Calculated properties

ZrNbW2N4 [Pmm2], -1.5% biaxial strain in the (001) plane by GGA-PBEsol → density of states within about 0.2 eV of the Fermi level 0.247 states/eV per atom, energy relative to the unstrained cell 10.35 meV/atom, mean in-plane stress, positive in tension -10.64 GPa
ScNbO4 (scandium niobate) [Cmmm], +1.5% strain applied along the [010] axis by GGA-PBE → lattice constant a 6.705 Å, lattice constant b 7.023 Å, lattice constant c 3.123 Å, density 4.559 g/cm³, mean distance to the nearest neighbour 2.010 Å, shortest distance from O to its first shell of neighbours 1.971 Å
WCdSr2O6 [Fm-3m], fixed Sr2MgWO6 cell by GGA-PBEsol → calculated band gap 2.57 eV
Zr3Si3N8 [P31c] by MS2 → mean electron effective mass 1.62 electron masses
NbW2TiS8 [P3m1] by GFN1-xTB (tight binding) → density of states within about 0.4 eV of the Fermi level 0.478 states/eV per atom
C15 Pd2Ca, 1.5 GPa by GGA-PBE → volume 19.0 Å³ per atom
Co6MgGe6 [P6/mmm], +3% equibiaxial strain in (0001) by r²SCAN → volume 13.4 Å³ per atom [lab value: unstrained Co6MgGe6 (P6/mmm): volume 13.27 Å³/atom (diffraction)]
rutile (titanium dioxide), +2% strain applied along the [001] axis by GGA-PBE → volume 10.7 Å³ per atom [lab value: unstrained TiO2 (P42/mnm): volume 10.38 Å³/atom (diffraction)]
W5Te8 [P-3m1] by PET-OMat-S (machine-learned potential) → formation energy 0.37 eV per atom
TiAl [P4/nmm], -1.5% uniaxial strain along [100], other dimensions held by GGA-PBEsol → lowest optical phonon at the zone centre (negative if imaginary) 99.64 cm⁻¹
pyrochlore lutetium titanate [Fd-3m], -2% equibiaxial strain in (001) by HSE → calculated band gap 3.99 eV
hexagonal diamond tin, starting from the P63/mmc structure by TPSS → density of states within about 0.2 eV of the Fermi level 0.047 states/eV per atom
Zn4Te3O [P-43m] by PBE+D4 (remark: doubtful) → density of states within about 0.2 eV of the Fermi level 0.132 states/eV per atom
ordered Hg0.25Zn0.75S [P-4m2], +2.4% (001) biaxial strain, out-of-plane dimension fixed by CHGNet 0.3.0 (machine-learned potential) (remark: without LO-TO splitting) → highest zone-center phonon frequency 273 cm⁻¹
AlB3N4 [Pmm2], 1.5 GPa by rev-vdW-DF2 → lattice constant a 2.625 Å, lattice constant b 6.049 Å, lattice constant c 9.375 Å, density 2.576 g/cm³, mean distance to the nearest neighbour 1.479 Å
Al6Cu3Mn2Re [C2/m], +4.5% strain applied along the [001] axis by LDA → calculated band gap 0.00 eV